Simulation summary

formula; symmetry; system; functional; calculated minimum direct band gap [eV]; expt.
Ga2S3; Cc; on the lattice of Ga2Se3; PBE0@PBE; 3.114; unstrained Ga2S3 (monoclinic, Cc): band gap = 3.05 eV (single crystal, 300 K, thermoreflectance)
Mg3Zn3Al4N8; C2; -3% uniaxial strain along [010]; r2SCAN; 2.711; -